Simulation summary

1. Sc2InGaO6 (R3, rhombohedral), [0001]–[11-20] shear strain: +1.5%: MACE-MPA-0 (machine-learned potential) energy relative to the unstrained cell 0.572 meV/atom, shear stress 1.039 GPa
2. ordered Ga0.5Al0.5N (P3m1, trigonal), (0001) biaxial strain, ε = -0.8%: PBEsol electron effective mass 0.26 electron masses
3. δ′-Ti2N, (001) biaxial strain, ε = +1.6%: PBE volume 13 Å³ per atom; vs measured: unstrained Ti2N (I41/amd): volume 12.58 Å³/atom (diffraction)
4. Zr5C2O3 (R-3m, rhombohedral): MACE-MPA-0 (machine-learned potential) bulk modulus 224 GPa
5. Mg2SiO4 (P-3m1, trigonal), (10-10) biaxial strain, ε = -1.5%: PET-OMat-S+D3(BJ) (machine-learned potential) energy relative to the unstrained cell 4.032 meV/atom, mean in-plane stress, positive in tension -4.179 GPa
6. Ta2Br (C2/m): PBE density of states within about 0.2 eV of the Fermi level 0.773 states/eV per atom, mean Fermi velocity 3.701 10⁵ m/s
7. RbKCrO3 (Cmce, orthorhombic): PBE+U lattice constant a 5.852 Å, lattice constant b 11.86 Å, lattice constant c 13.09 Å
8. TiCoCu2 (P4mm, tetragonal), (001) biaxial strain, ε = +1.5%: PBEsol strain normal to the (001) plane -1.154 %
9. Sc5SbSe2Te7 (P3m1, trigonal): LDA (remark: doubtful: it includes the strain energy of another functional's geometry) formation energy -1.1 eV per atom
10. PtMgPb (Imma, orthorhombic): PET-OMAD-S (machine-learned potential) (remark: without LO-TO splitting) highest zone-center phonon 298 cm⁻¹
11. InGaZnO4 (R3m), +2.4% biaxial strain in the (0001) plane, other dimensions held: HSE06 calculated smallest direct gap 2.597 eV; vs measured: unstrained InGaZnO4 (R-3m): band gap 3.5 eV (single crystal)
12. CAsH6F, sheet: r2SCAN (remark: doubtful) electron affinity 2.0 eV
13. Sr2ZrHfO6 (P4/mmm, tetragonal): LDA density 6.596 g/cm³, mean distance to the nearest neighbour 2.206 Å, lattice constant a 5.775 Å, lattice constant c 4.083 Å, mean distance from the Hf site to its 6 nearest neighbours 2.035 Å
14. MnFe3 (C2/m, monoclinic), +4.5% uniaxial strain parallel to [001]: PBE lattice constant a 4.337 Å, lattice constant b 2.451 Å, lattice constant c 8.577 Å, density 8.180 g/cm³, mean distance to the nearest neighbour 2.451 Å, shortest distance from Fe to its first shell of neighbours 2.451 Å
15. Pb3Mg2S3Se2 (R3m, rhombohedral): PET-OMat-S (machine-learned potential) lowest optical phonon at the zone centre (negative if imaginary) 34.56 cm⁻¹
16. Sc5In2N7 (R-3m): PBE volume 12 Å³ per atom